compound & space group & case & method & computed lowest direct bandgap [eV] & measured \\
\hline
potassium hexafluorosilicate & Fm-3m & under biaxial strain of -0.5% in the (111) plane & HSE06@PBE & 10.47 & unstrained K2SiF6 (Fm-3m): optical gap 9.6 eV (powder, 7.3 K, exciton peak in synchrotron VUV luminescence excitation spectrum) \\